DFT results

formula  space group  case  functional  remark  result  expt.
Ti3Cu  I4/mmm  -  EAM (force field)  doubtful: it relaxed to a cell whose proportions differ from the given one's by over 8%  frequency of the lowest Γ-point optical mode (negative values denote imaginary frequencies) 156.8 cm⁻¹  -
Mg₄MnSe₂Te₃  Imm2  lattice parameters set to Cd₄MnSe₂Te₃ values  r2SCAN  -  average distance from each atom to its closest neighbor 2.727 Å; average distance from the Mg site to its 4 nearest neighbors 2.741 Å  -
Cd₈S₆SeTe  R3m  -2% uniaxial deformation along [0001]  PBEsol  -  volume 26.0 Å3/atom  -
lead thiosilicate  P2₁/m  -  SevenNet-l3i5 (machine-learned potential)  -  volume 26.2 Å3/atom  Pb2SiS4 (P21/c): volume = 24.43 Å³/atom (diffraction)
Cs2CuPbF6  Fm-3m  on the lattice of Cs2AgPbF6  PBEsol+DMFT  -  largest long-lived d-shell local moment in the paramagnetic state 0.966 Bohr magnetons; largest equal-time local magnetic moment of any d shell 0.984 Bohr magnetons  -
β-lead dioxide  P4₂/mnm  -  PET-MAD-S 1.6 (machine-learned potential)  -  volume 14.2 Å3/atom  volume = 13.88 Å³/atom (diffraction)
aluminum antimonide  P4₂/mnm  -1.5% axial strain along [110] at fixed cross-section  LC-ωPBE  -  computed min. direct gap 5.297 eV; total energy per atom referenced to zero strain 3.165 meV atom⁻¹; axial stress under uniaxial loading (tensile positive) -1.331 GPa  unstrained AlSb (F-43m): smallest direct gap = 2.22 eV (300 K)
CaMgAu₂Zn  F222  -  PBEsol  -  volume 20.4 Å3/atom  -
InGaAlN3  P3m1  -  r2SCAN  without LO-TO splitting  highest phonon wavenumber at q = 0 (without LO–TO splitting) 775 cm⁻¹  -
In₂Ga₃NAs₄  R3m  -  PET-MAD-S 1.6 (machine-learned potential)  -  frequency of the lowest Γ-point optical mode (negative values denote imaginary frequencies) 36.47 cm⁻¹  -
Ba₃Sc₂Cu₂O₅Te₂  I4/mmm  -  HISS  without LO-TO splitting  highest phonon wavenumber at q = 0 (without LO–TO splitting) 752 cm⁻¹  -
Y₂AgSn  Fm3̄m  -  TPSS  -  heat of formation -0.58 eV per atom  -
LuScIn₂N₄  P2/m  -  PBEsol  -  frequency of the lowest Γ-point optical mode (negative values denote imaginary frequencies) 99.37 cm⁻¹; average ε∞ 9.109; average lattice thermal conductivity at 300 K 9.414 W/(m K); isotopically pure lattice thermal conductivity κ_pure at 300 K, averaged over x, y and z 9.419 W/(m K); orientationally averaged refractive index in the long-wavelength limit 3.018  -
IrAgIn₂  Pmmm  lattice parameters set to IrRhIn₂ values  PBEsol  -  average DOS within approximately ±0.2 eV of the Fermi level 0.337 states/eV per atom; mean Fermi velocity ⟨vF⟩ 7.138 10⁵ m/s; polarization-averaged intraband plasma energy 5.824 eV; orientation-averaged ρλ product 12.80 10⁻¹⁶ Ω m²  -
ZnPbSn₂S₂Se₂  P2/m  -  PBEsol  -  elastic-constant Debye temperature TD 223.5 K  -
Cs₂Li₃H₅  C2/m  -  PBEsol  -  static dielectric constant ε0 25.0  -
MoPt3  P4/mmm  -  LDA  -  volume 14.7 Å3/atom  -
WSeTe  Pm  -  r²SCAN+D3(BJ)  -  theoretical density 9.204 g/cm^3; average distance from each atom to its closest neighbor 2.592 Å; unit-cell edge length a 5.895 Å; b 3.413 Å; unit cell dimension c 7.201 Å; β (conventional cell) 103.5 °  -
VP2  C2/m  -  PBEsol+DMFT  -  largest long-lived d-shell local moment in the paramagnetic state 0.051 Bohr magnetons; largest equal-time local magnetic moment of any d shell 1.788 Bohr magnetons; ratio of the quasiparticle effective mass to the band mass 1.151  -
In4BiSb2Se  I-42m  -1% biaxial strain in the (100) plane  PBEsol  -  computed band-gap energy 0.00 eV  -
Pb₄Zr₃O₁₀  I4/mmm  -  HISS  -  electron band mass 0.42 m0  -
ZnScGaSe₃Te  P1  lattice parameters set to ZnAlGaSe₃Te values  HSE06  -  computed min. direct gap 2.522 eV  -
KLiAgVTe₄  I4̄  lattice parameters set to KNaLiVTe₄ values  PET-MAD-S 1.6+D3(BJ) (machine-learned potential)  without LO-TO splitting  highest phonon wavenumber at q = 0 (without LO–TO splitting) 301 cm⁻¹  -
Sc₂InN₃  Immm  +3% axial strain along [100] at fixed cross-section  PBEsol  -  total energy per atom referenced to zero strain 12.00 meV atom⁻¹; axial stress under uniaxial loading (tensile positive) 11.00 GPa  -
ZrZnGa₂  P4/mmm  -  vdW-DF2  -  volume 18.5 Å3/atom  -
Na₂MoBr₆  R3̄  -1.5% uniaxial deformation along [112̄0]  r2SCAN  -  magnetic moment 0.22 μB per atom  -
W₂NiAl₃  R3̄m  -  PBEsol  without LO-TO splitting  highest phonon wavenumber at q = 0 (without LO–TO splitting) 602 cm⁻¹  -
copper gallium telluride  Cm  -  BEEF-vdW  -  average DOS within approximately ±0.4 eV of the Fermi level 0.230 states/eV per atom  -
Zn₄SiGeO₈  F4̄3m  -  r²SCAN+rVV10  -  directional harmonic mean hole mass ⟨1/mh*⟩⁻¹ 1.191 m0  -
Nb2MoS6  Cm  -  optB88-vdW  -  average DOS within approximately ±0.4 eV of the Fermi level 0.393 states/eV per atom  -
PtN2  Pa-3  -  r2SCAN  -  computed band-gap energy 1.66 eV  -
ScPt₂In  I4̄m2  -  PBEsol  -  orientation-averaged ρλ product 15.17 10⁻¹⁶ Ω m²; in-plane ρ0 × λ (⊥ c) 13.04 10⁻¹⁶ Ω m²; out-of-plane (c-axis) ρλ product 22.51 10⁻¹⁶ Ω m²; ν_VRH 0.363; polycrystalline longitudinal sound velocity 4.138 km/s; transverse sound velocity vt of the polycrystalline aggregate 1.917 km/s  -